Calculated properties

We ran HSE06 hybrid DFT on In2HfO5 in Pnma and found that its κ_ph(300 K) along a from HSE06 Boltzmann transport calculations is 2.90 W/mK, its lattice thermal conductivity along the b axis at 300 K from the Boltzmann transport equation with HSE06 is 2.70 W/mK, its component of the lattice thermal conductivity tensor along c at 300 K (DFT-HSE06, BTE) is 2.05 W/mK, its cutoff MFP giving half of the total lattice thermal conductivity at 300 K by the BTE with the HSE06 hybrid functional is 15.0 nm, its isotropic average of κ_l at 300 K in the absence of isotopic disorder (HSE06 Boltzmann transport calculation) is 2.56 W/mK and its four-phonon scattering rate normalized to the total rate for heat-carrying phonons at 300 K (BTE at the HSE06 level) is 8.3 %.
When orthorhombic MgCrVO4 in Imma is calculated with HSE06 hybrid DFT (remark: without scattering by spins), the κ_ph(300 K) along a from HSE06 Boltzmann transport calculations is 29.11 W/mK, the lattice thermal conductivity along the b axis at 300 K from the Boltzmann transport equation with HSE06 is 36.06 W/mK, the component of the lattice thermal conductivity tensor along c at 300 K (DFT-HSE06, BTE) is 35.18 W/mK, the isotropic average of κ_l at 300 K in the absence of isotopic disorder (HSE06 Boltzmann transport calculation) is 33.80 W/mK and the highest principal lattice thermal conductivity at 300 K from the Peierls–Boltzmann equation with the HSE06 hybrid functional is 36.06 W/mK.
When Sr3AlN3 in P63/m is calculated with HSE06 hybrid DFT, the κ_ph(300 K) along a from HSE06 Boltzmann transport calculations is 3.89 W/mK, the lattice thermal conductivity along the b axis at 300 K from the Boltzmann transport equation with HSE06 is 3.89 W/mK, the component of the lattice thermal conductivity tensor along c at 300 K (DFT-HSE06, BTE) is 6.58 W/mK, the cutoff MFP giving half of the total lattice thermal conductivity at 300 K by the BTE with the HSE06 hybrid functional is 45.0 nm, the isotropic average of κ_l at 300 K in the absence of isotopic disorder (HSE06 Boltzmann transport calculation) is 4.80 W/mK and the four-phonon scattering rate normalized to the total rate for heat-carrying phonons at 300 K (BTE at the HSE06 level) is 6.5 %.
We ran HSE06 hybrid DFT on monoclinic Ca2ScTaO6 in P21/c and found that its κ_ph(300 K) along a from HSE06 Boltzmann transport calculations is 5.01 W/mK, its lattice thermal conductivity along the b axis at 300 K from the Boltzmann transport equation with HSE06 is 4.54 W/mK, its component of the lattice thermal conductivity tensor along c at 300 K (DFT-HSE06, BTE) is 5.08 W/mK, its cutoff MFP giving half of the total lattice thermal conductivity at 300 K by the BTE with the HSE06 hybrid functional is 34.9 nm, its isotropic average of κ_l at 300 K in the absence of isotopic disorder (HSE06 Boltzmann transport calculation) is 4.90 W/mK and its four-phonon scattering rate normalized to the total rate for heat-carrying phonons at 300 K (BTE at the HSE06 level) is 8.5 %.
We ran HSE06 hybrid DFT on B3 AlP and found that its κ_ph(300 K) along a from HSE06 Boltzmann transport calculations is 106.06 W/mK, its lattice thermal conductivity along the b axis at 300 K from the Boltzmann transport equation with HSE06 is 106.06 W/mK, its component of the lattice thermal conductivity tensor along c at 300 K (DFT-HSE06, BTE) is 106.06 W/mK, its cutoff MFP giving half of the total lattice thermal conductivity at 300 K by the BTE with the HSE06 hybrid functional is 218.2 nm, its isotropic average of κ_l at 300 K in the absence of isotopic disorder (HSE06 Boltzmann transport calculation) is 106.06 W/mK and its four-phonon scattering rate normalized to the total rate for heat-carrying phonons at 300 K (BTE at the HSE06 level) is 8.4 %. When it is measured, the thermal conductivity is 0.9 W/(cm K) (zincblende) and the thermal conductivity is 90 W/(m K) (zincblende, 298 K).
When tetragonal HgBeTe2 in I-42d is calculated with HSE06 hybrid DFT, the κ_ph(300 K) along a from HSE06 Boltzmann transport calculations is 2.38 W/mK, the lattice thermal conductivity along the b axis at 300 K from the Boltzmann transport equation with HSE06 is 2.38 W/mK, the component of the lattice thermal conductivity tensor along c at 300 K (DFT-HSE06, BTE) is 2.19 W/mK, the cutoff MFP giving half of the total lattice thermal conductivity at 300 K by the BTE with the HSE06 hybrid functional is 160.2 nm, the isotropic average of κ_l at 300 K in the absence of isotopic disorder (HSE06 Boltzmann transport calculation) is 2.33 W/mK and the four-phonon scattering rate normalized to the total rate for heat-carrying phonons at 300 K (BTE at the HSE06 level) is 19.0 %.
We ran HSE06 hybrid DFT on orthorhombic CuSiON in Cmce and found that its κ_ph(300 K) along a from HSE06 Boltzmann transport calculations is 38.51 W/mK, its lattice thermal conductivity along the b axis at 300 K from the Boltzmann transport equation with HSE06 is 25.02 W/mK, its component of the lattice thermal conductivity tensor along c at 300 K (DFT-HSE06, BTE) is 36.79 W/mK, its cutoff MFP giving half of the total lattice thermal conductivity at 300 K by the BTE with the HSE06 hybrid functional is 64.4 nm, its isotropic average of κ_l at 300 K in the absence of isotopic disorder (HSE06 Boltzmann transport calculation) is 34.36 W/mK and its four-phonon scattering rate normalized to the total rate for heat-carrying phonons at 300 K (BTE at the HSE06 level) is 9.1 %.
We ran HSE06 hybrid DFT on trigonal Ti2SnO6 in P-31m and found that its κ_ph(300 K) along a from HSE06 Boltzmann transport calculations is 7.89 W/mK, its lattice thermal conductivity along the b axis at 300 K from the Boltzmann transport equation with HSE06 is 7.89 W/mK, its component of the lattice thermal conductivity tensor along c at 300 K (DFT-HSE06, BTE) is 7.56 W/mK, its cutoff MFP giving half of the total lattice thermal conductivity at 300 K by the BTE with the HSE06 hybrid functional is 83.6 nm, its isotropic average of κ_l at 300 K in the absence of isotopic disorder (HSE06 Boltzmann transport calculation) is 7.83 W/mK and its four-phonon scattering rate normalized to the total rate for heat-carrying phonons at 300 K (BTE at the HSE06 level) is 12.9 %.
When monoclinic Cu2CoSiO5 in C2/m is calculated with HSE06 hybrid DFT (remark: without scattering by spins), the κ_ph(300 K) along a from HSE06 Boltzmann transport calculations is 3.07 W/mK, the lattice thermal conductivity along the b axis at 300 K from the Boltzmann transport equation with HSE06 is 2.84 W/mK, the component of the lattice thermal conductivity tensor along c at 300 K (DFT-HSE06, BTE) is 4.27 W/mK, the isotropic average of κ_l at 300 K in the absence of isotopic disorder (HSE06 Boltzmann transport calculation) is 3.03 W/mK and the highest principal lattice thermal conductivity at 300 K from the Peierls–Boltzmann equation with the HSE06 hybrid functional is 4.47 W/mK.
When orthorhombic BaSrTa2O7 in Immm is calculated with HSE06 hybrid DFT, the κ_ph(300 K) along a from HSE06 Boltzmann transport calculations is 5.65 W/mK, the lattice thermal conductivity along the b axis at 300 K from the Boltzmann transport equation with HSE06 is 4.52 W/mK, the component of the lattice thermal conductivity tensor along c at 300 K (DFT-HSE06, BTE) is 1.83 W/mK, the cutoff MFP giving half of the total lattice thermal conductivity at 300 K by the BTE with the HSE06 hybrid functional is 10.8 nm, the isotropic average of κ_l at 300 K in the absence of isotopic disorder (HSE06 Boltzmann transport calculation) is 4.01 W/mK and the four-phonon scattering rate normalized to the total rate for heat-carrying phonons at 300 K (BTE at the HSE06 level) is 8.1 %.
When monoclinic Sr2ZnO3 in C2/c is calculated with HSE06 hybrid DFT, the κ_ph(300 K) along a from HSE06 Boltzmann transport calculations is 1.60 W/mK, the lattice thermal conductivity along the b axis at 300 K from the Boltzmann transport equation with HSE06 is 2.15 W/mK, the component of the lattice thermal conductivity tensor along c at 300 K (DFT-HSE06, BTE) is 2.05 W/mK, the cutoff MFP giving half of the total lattice thermal conductivity at 300 K by the BTE with the HSE06 hybrid functional is 16.1 nm, the isotropic average of κ_l at 300 K in the absence of isotopic disorder (HSE06 Boltzmann transport calculation) is 1.94 W/mK and the four-phonon scattering rate normalized to the total rate for heat-carrying phonons at 300 K (BTE at the HSE06 level) is 10.2 %.
When chalcopyrite CuGaS2 is calculated with HSE06 hybrid DFT, the κ_ph(300 K) along a from HSE06 Boltzmann transport calculations is 9.05 W/mK, the lattice thermal conductivity along the b axis at 300 K from the Boltzmann transport equation with HSE06 is 9.05 W/mK, the component of the lattice thermal conductivity tensor along c at 300 K (DFT-HSE06, BTE) is 10.15 W/mK, the cutoff MFP giving half of the total lattice thermal conductivity at 300 K by the BTE with the HSE06 hybrid functional is 190.8 nm, the isotropic average of κ_l at 300 K in the absence of isotopic disorder (HSE06 Boltzmann transport calculation) is 9.47 W/mK and the four-phonon scattering rate normalized to the total rate for heat-carrying phonons at 300 K (BTE at the HSE06 level) is 13.7 %. Experimentally, it has a thermal conductivity of 9.3 W/(m K) (295 K).
When BaSiN2 in Cmce is calculated with HSE06 hybrid DFT, the κ_ph(300 K) along a from HSE06 Boltzmann transport calculations is 8.75 W/mK, the lattice thermal conductivity along the b axis at 300 K from the Boltzmann transport equation with HSE06 is 3.14 W/mK, the component of the lattice thermal conductivity tensor along c at 300 K (DFT-HSE06, BTE) is 8.39 W/mK, the cutoff MFP giving half of the total lattice thermal conductivity at 300 K by the BTE with the HSE06 hybrid functional is 20.5 nm, the isotropic average of κ_l at 300 K in the absence of isotopic disorder (HSE06 Boltzmann transport calculation) is 6.80 W/mK and the four-phonon scattering rate normalized to the total rate for heat-carrying phonons at 300 K (BTE at the HSE06 level) is 6.0 %.
When CuGa3As2Se2 in P-4m2 is calculated with HSE06 hybrid DFT, the κ_ph(300 K) along a from HSE06 Boltzmann transport calculations is 11.48 W/mK, the lattice thermal conductivity along the b axis at 300 K from the Boltzmann transport equation with HSE06 is 11.48 W/mK, the component of the lattice thermal conductivity tensor along c at 300 K (DFT-HSE06, BTE) is 6.10 W/mK, the cutoff MFP giving half of the total lattice thermal conductivity at 300 K by the BTE with the HSE06 hybrid functional is 145.4 nm, the isotropic average of κ_l at 300 K in the absence of isotopic disorder (HSE06 Boltzmann transport calculation) is 9.81 W/mK and the four-phonon scattering rate normalized to the total rate for heat-carrying phonons at 300 K (BTE at the HSE06 level) is 13.0 %.
We ran HSE06 hybrid DFT on trigonal GaGeO3 in P-31m and found that its κ_ph(300 K) along a from HSE06 Boltzmann transport calculations is 28.71 W/mK, its lattice thermal conductivity along the b axis at 300 K from the Boltzmann transport equation with HSE06 is 28.71 W/mK, its component of the lattice thermal conductivity tensor along c at 300 K (DFT-HSE06, BTE) is 20.26 W/mK, its cutoff MFP giving half of the total lattice thermal conductivity at 300 K by the BTE with the HSE06 hybrid functional is 187.8 nm, its isotropic average of κ_l at 300 K in the absence of isotopic disorder (HSE06 Boltzmann transport calculation) is 26.39 W/mK and its four-phonon scattering rate normalized to the total rate for heat-carrying phonons at 300 K (BTE at the HSE06 level) is 3.1 %.
When rhombohedral ordered Mg0.25Zn0.75O in R3m is calculated with HSE06 hybrid DFT, the κ_ph(300 K) along a from HSE06 Boltzmann transport calculations is 40.88 W/mK, the lattice thermal conductivity along the b axis at 300 K from the Boltzmann transport equation with HSE06 is 40.88 W/mK, the component of the lattice thermal conductivity tensor along c at 300 K (DFT-HSE06, BTE) is 29.21 W/mK, the cutoff MFP giving half of the total lattice thermal conductivity at 300 K by the BTE with the HSE06 hybrid functional is 93.5 nm, the isotropic average of κ_l at 300 K in the absence of isotopic disorder (HSE06 Boltzmann transport calculation) is 40.08 W/mK and the four-phonon scattering rate normalized to the total rate for heat-carrying phonons at 300 K (BTE at the HSE06 level) is 8.0 %.
We ran HSE06 hybrid DFT on monoclinic Mg2NbN3 in C2/c and found that its κ_ph(300 K) along a from HSE06 Boltzmann transport calculations is 27.28 W/mK, its lattice thermal conductivity along the b axis at 300 K from the Boltzmann transport equation with HSE06 is 13.42 W/mK, its component of the lattice thermal conductivity tensor along c at 300 K (DFT-HSE06, BTE) is 26.89 W/mK, its cutoff MFP giving half of the total lattice thermal conductivity at 300 K by the BTE with the HSE06 hybrid functional is 108.1 nm, its isotropic average of κ_l at 300 K in the absence of isotopic disorder (HSE06 Boltzmann transport calculation) is 20.00 W/mK and its four-phonon scattering rate normalized to the total rate for heat-carrying phonons at 300 K (BTE at the HSE06 level) is 4.3 %.
When tetragonal Be2SnGeP4 in I-4 is calculated with HSE06 hybrid DFT, the κ_ph(300 K) along a from HSE06 Boltzmann transport calculations is 43.93 W/mK, the lattice thermal conductivity along the b axis at 300 K from the Boltzmann transport equation with HSE06 is 43.93 W/mK, the component of the lattice thermal conductivity tensor along c at 300 K (DFT-HSE06, BTE) is 37.72 W/mK, the cutoff MFP giving half of the total lattice thermal conductivity at 300 K by the BTE with the HSE06 hybrid functional is 452.4 nm, the isotropic average of κ_l at 300 K in the absence of isotopic disorder (HSE06 Boltzmann transport calculation) is 50.27 W/mK and the four-phonon scattering rate normalized to the total rate for heat-carrying phonons at 300 K (BTE at the HSE06 level) is 5.0 %.
When SiSe in Cmc21 is calculated with HSE06+D3, the κ_ph(300 K) along a from HSE06 Boltzmann transport calculations is 17.41 W/mK, the lattice thermal conductivity along the b axis at 300 K from the Boltzmann transport equation with HSE06 is 1.67 W/mK, the component of the lattice thermal conductivity tensor along c at 300 K (DFT-HSE06, BTE) is 14.20 W/mK, the four-phonon scattering rate normalized to the total rate for heat-carrying phonons at 300 K (BTE at the HSE06 level) is 17.7 %, the highest principal lattice thermal conductivity at 300 K from the Peierls–Boltzmann equation with the HSE06 hybrid functional is 17.41 W/mK and the cutoff MFP giving half of the total lattice thermal conductivity at 300 K by the BTE with the HSE06 hybrid functional is 25.8 nm.
When triclinic V4O7F5 in P1 is calculated with HSE06 hybrid DFT (remark: without scattering by spins), the κ_ph(300 K) along a from HSE06 Boltzmann transport calculations is 2.90 W/mK, the lattice thermal conductivity along the b axis at 300 K from the Boltzmann transport equation with HSE06 is 3.00 W/mK, the component of the lattice thermal conductivity tensor along c at 300 K (DFT-HSE06, BTE) is 2.38 W/mK, the isotropic average of κ_l at 300 K in the absence of isotopic disorder (HSE06 Boltzmann transport calculation) is 2.76 W/mK and the highest principal lattice thermal conductivity at 300 K from the Peierls–Boltzmann equation with the HSE06 hybrid functional is 3.19 W/mK.
We ran HSE06 hybrid DFT on monoclinic Mg2CdTe3 in Cc and found that its κ_ph(300 K) along a from HSE06 Boltzmann transport calculations is 5.45 W/mK, its lattice thermal conductivity along the b axis at 300 K from the Boltzmann transport equation with HSE06 is 5.04 W/mK, its component of the lattice thermal conductivity tensor along c at 300 K (DFT-HSE06, BTE) is 5.61 W/mK, its cutoff MFP giving half of the total lattice thermal conductivity at 300 K by the BTE with the HSE06 hybrid functional is 185.4 nm, its isotropic average of κ_l at 300 K in the absence of isotopic disorder (HSE06 Boltzmann transport calculation) is 5.39 W/mK and its four-phonon scattering rate normalized to the total rate for heat-carrying phonons at 300 K (BTE at the HSE06 level) is 16.6 %.
We ran HSE06 hybrid DFT on tetragonal Ag2MgGeO4 in I-4 and found that its κ_ph(300 K) along a from HSE06 Boltzmann transport calculations is 1.07 W/mK, its lattice thermal conductivity along the b axis at 300 K from the Boltzmann transport equation with HSE06 is 1.07 W/mK, its component of the lattice thermal conductivity tensor along c at 300 K (DFT-HSE06, BTE) is 0.90 W/mK, its cutoff MFP giving half of the total lattice thermal conductivity at 300 K by the BTE with the HSE06 hybrid functional is 2.9 nm, its isotropic average of κ_l at 300 K in the absence of isotopic disorder (HSE06 Boltzmann transport calculation) is 1.02 W/mK and its four-phonon scattering rate normalized to the total rate for heat-carrying phonons at 300 K (BTE at the HSE06 level) is 37.0 %.
We ran HSE06 hybrid DFT on Ga3AlP4 in I-42m and found that its κ_ph(300 K) along a from HSE06 Boltzmann transport calculations is 57.99 W/mK, its lattice thermal conductivity along the b axis at 300 K from the Boltzmann transport equation with HSE06 is 57.99 W/mK, its component of the lattice thermal conductivity tensor along c at 300 K (DFT-HSE06, BTE) is 58.77 W/mK, its cutoff MFP giving half of the total lattice thermal conductivity at 300 K by the BTE with the HSE06 hybrid functional is 826.9 nm, its isotropic average of κ_l at 300 K in the absence of isotopic disorder (HSE06 Boltzmann transport calculation) is 59.93 W/mK and its four-phonon scattering rate normalized to the total rate for heat-carrying phonons at 300 K (BTE at the HSE06 level) is 7.5 %.
When rhombohedral Ni3TeO6 in R3 is calculated with HSE06 hybrid DFT (remark: without scattering by spins), the κ_ph(300 K) along a from HSE06 Boltzmann transport calculations is 11.98 W/mK, the lattice thermal conductivity along the b axis at 300 K from the Boltzmann transport equation with HSE06 is 11.98 W/mK, the component of the lattice thermal conductivity tensor along c at 300 K (DFT-HSE06, BTE) is 11.82 W/mK, the isotropic average of κ_l at 300 K in the absence of isotopic disorder (HSE06 Boltzmann transport calculation) is 12.12 W/mK and the highest principal lattice thermal conductivity at 300 K from the Peierls–Boltzmann equation with the HSE06 hybrid functional is 11.98 W/mK.
When orthorhombic perovskite YScO3 is calculated with HSE06 hybrid DFT, the κ_ph(300 K) along a from HSE06 Boltzmann transport calculations is 3.54 W/mK, the lattice thermal conductivity along the b axis at 300 K from the Boltzmann transport equation with HSE06 is 3.19 W/mK, the component of the lattice thermal conductivity tensor along c at 300 K (DFT-HSE06, BTE) is 3.04 W/mK, the cutoff MFP giving half of the total lattice thermal conductivity at 300 K by the BTE with the HSE06 hybrid functional is 22.5 nm, the isotropic average of κ_l at 300 K in the absence of isotopic disorder (HSE06 Boltzmann transport calculation) is 3.26 W/mK and the four-phonon scattering rate normalized to the total rate for heat-carrying phonons at 300 K (BTE at the HSE06 level) is 17.0 %. When YScO3 (cubic sesquioxide, Ia-3) is measured, the thermal conductivity is 4.1 W/(m K) (single crystal, undoped).
We ran HSE06 hybrid DFT on cubic ordered Ge0.125Si0.875 in P-43m and found that its κ_ph(300 K) along a from HSE06 Boltzmann transport calculations is 70.88 W/mK, its lattice thermal conductivity along the b axis at 300 K from the Boltzmann transport equation with HSE06 is 70.88 W/mK, its component of the lattice thermal conductivity tensor along c at 300 K (DFT-HSE06, BTE) is 70.88 W/mK, its cutoff MFP giving half of the total lattice thermal conductivity at 300 K by the BTE with the HSE06 hybrid functional is 362.6 nm, its isotropic average of κ_l at 300 K in the absence of isotopic disorder (HSE06 Boltzmann transport calculation) is 78.97 W/mK and its four-phonon scattering rate normalized to the total rate for heat-carrying phonons at 300 K (BTE at the HSE06 level) is 5.0 %.
We ran HSE06+D3 on monoclinic Bi2O2(C4O4) in C2/m and found that its κ_ph(300 K) along a from HSE06 Boltzmann transport calculations is 0.81 W/mK, its lattice thermal conductivity along the b axis at 300 K from the Boltzmann transport equation with HSE06 is 2.68 W/mK, its component of the lattice thermal conductivity tensor along c at 300 K (DFT-HSE06, BTE) is 3.67 W/mK, its four-phonon scattering rate normalized to the total rate for heat-carrying phonons at 300 K (BTE at the HSE06 level) is 25.0 %, its highest principal lattice thermal conductivity at 300 K from the Peierls–Boltzmann equation with the HSE06 hybrid functional is 3.69 W/mK and its cutoff MFP giving half of the total lattice thermal conductivity at 300 K by the BTE with the HSE06 hybrid functional is 6.9 nm.
We ran HSE06 hybrid DFT on tetragonal ordered Mg0.5Zn0.5S in P-4m2 and found that its κ_ph(300 K) along a from HSE06 Boltzmann transport calculations is 18.72 W/mK, its lattice thermal conductivity along the b axis at 300 K from the Boltzmann transport equation with HSE06 is 18.72 W/mK, its component of the lattice thermal conductivity tensor along c at 300 K (DFT-HSE06, BTE) is 14.92 W/mK, its cutoff MFP giving half of the total lattice thermal conductivity at 300 K by the BTE with the HSE06 hybrid functional is 90.5 nm, its isotropic average of κ_l at 300 K in the absence of isotopic disorder (HSE06 Boltzmann transport calculation) is 18.40 W/mK and its four-phonon scattering rate normalized to the total rate for heat-carrying phonons at 300 K (BTE at the HSE06 level) is 9.3 %.
We ran HSE06 hybrid DFT on brownmillerite (Ca2FeAlO5) (remark: without scattering by spins) and found that its κ_ph(300 K) along a from HSE06 Boltzmann transport calculations is 2.05 W/mK, its lattice thermal conductivity along the b axis at 300 K from the Boltzmann transport equation with HSE06 is 2.42 W/mK, its component of the lattice thermal conductivity tensor along c at 300 K (DFT-HSE06, BTE) is 3.07 W/mK, its isotropic average of κ_l at 300 K in the absence of isotopic disorder (HSE06 Boltzmann transport calculation) is 2.52 W/mK and its highest principal lattice thermal conductivity at 300 K from the Peierls–Boltzmann equation with the HSE06 hybrid functional is 3.07 W/mK.
We ran HSE06 hybrid DFT on orthorhombic SrO2 in Immm and found that its κ_ph(300 K) along a from HSE06 Boltzmann transport calculations is 4.77 W/mK, its lattice thermal conductivity along the b axis at 300 K from the Boltzmann transport equation with HSE06 is 4.13 W/mK, its component of the lattice thermal conductivity tensor along c at 300 K (DFT-HSE06, BTE) is 6.63 W/mK, its cutoff MFP giving half of the total lattice thermal conductivity at 300 K by the BTE with the HSE06 hybrid functional is 21.5 nm, its isotropic average of κ_l at 300 K in the absence of isotopic disorder (HSE06 Boltzmann transport calculation) is 5.18 W/mK and its four-phonon scattering rate normalized to the total rate for heat-carrying phonons at 300 K (BTE at the HSE06 level) is 31.7 %.
We ran HSE06 hybrid DFT on MgCr2O4 in Fd-3m (remark: without scattering by spins) and found that its κ_ph(300 K) along a from HSE06 Boltzmann transport calculations is 60.43 W/mK, its lattice thermal conductivity along the b axis at 300 K from the Boltzmann transport equation with HSE06 is 60.43 W/mK, its component of the lattice thermal conductivity tensor along c at 300 K (DFT-HSE06, BTE) is 60.43 W/mK, its isotropic average of κ_l at 300 K in the absence of isotopic disorder (HSE06 Boltzmann transport calculation) is 61.61 W/mK and its highest principal lattice thermal conductivity at 300 K from the Peierls–Boltzmann equation with the HSE06 hybrid functional is 60.43 W/mK.
We ran HSE06 hybrid DFT on YAl2N3 in Cmc21 and found that its κ_ph(300 K) along a from HSE06 Boltzmann transport calculations is 15.80 W/mK, its lattice thermal conductivity along the b axis at 300 K from the Boltzmann transport equation with HSE06 is 18.27 W/mK, its component of the lattice thermal conductivity tensor along c at 300 K (DFT-HSE06, BTE) is 21.97 W/mK, its cutoff MFP giving half of the total lattice thermal conductivity at 300 K by the BTE with the HSE06 hybrid functional is 152.5 nm, its isotropic average of κ_l at 300 K in the absence of isotopic disorder (HSE06 Boltzmann transport calculation) is 18.69 W/mK and its four-phonon scattering rate normalized to the total rate for heat-carrying phonons at 300 K (BTE at the HSE06 level) is 5.6 %.